Calculated properties

Calculations on SnNi4V4Si3 [P-43m, No. 215] (uniaxial [111] strain of -1.6%) with DFT-PBE yield a volume of 14.4 Å³/atom.
With PET-OMAD-S+D3(BJ) (machine-learned potential), we obtain for ordered Zr0.75Hf0.25O2 [P4/mmm, No. 123] (under 1.5 GPa) a volume of 10.5 Å³/atom.
Calculations on Al2In6P7As [P3m1, No. 156] with DFT-PBEsol yield a volume of 24.4 Å³/atom.
In experiments on Ag3Mg (Pm-3m), the volume is 17.34 Å³/atom (diffraction). With DFT-r2SCAN, we obtain for L12 Ag3Mg [Pm-3m, No. 221] a volume of 17.5 Å³/atom.
Calculations on SnZn2Se2Te [Imm2, No. 44] with DFT-PBEsol yield a volume of 22.3 Å³/atom.
Experiment gives FeNi3 (Pm-3m) a volume of 11.14 Å³/atom (diffraction). Calculations on L12 FeNi3 [Pm-3m] with CHGNet 0.3.0 (machine-learned potential) yield a volume of 10.9 Å³/atom.
With DFT-PBEsol, we obtain for CuAgO [P4_322, No. 95] a volume of 15.0 Å³/atom.
With DFT-PBE, we obtain for TaP [P-6m2, No. 187] a volume of 16.0 Å³/atom.
With optB88-vdW, we obtain for W2MoS3Se3 [Cm] (+0.8% biaxial strain in the (001) plane) a volume of 20.4 Å³/atom.
Calculations on ordered W0.5Mo0.5S2 [P-6m2, No. 187] (+1.5% (0001) biaxial strain) with MACE-MPA-0+D3(BJ) (machine-learned potential) yield a volume of 18.3 Å³/atom.
With PBE+D3(BJ), we obtain for Sn2TiZrS8 [P2/m, No. 10] a volume of 21.4 Å³/atom.
Calculations on GeSb2S4 [R3m, No. 160] with rev-vdW-DF2 yield a volume of 23.2 Å³/atom.
With PET-MAD-S 1.6 (machine-learned potential), we obtain for Pb4C3Ge [P-43m, No. 215] (uniaxial [110] strain of +1.5%) a volume of 22.1 Å³/atom.
Calculations on Fe2Co3Ni [P3m1] (+1.5% biaxial strain in the (11-20) plane) with MACE-MPA-0 (machine-learned potential) yield a volume of 11.6 Å³/atom.
With BLYP, we obtain for CuCoSi4 [R-3m, No. 166] a volume of 14.7 Å³/atom.
In experiments on AlSb (F-43m), the volume is 28.86 Å³/atom (diffraction). With DFT-PBEsol, we obtain for wurtzite AlSb [P6_3mc, No. 186] (starting from the wurtzite structure) a volume of 30.2 Å³/atom.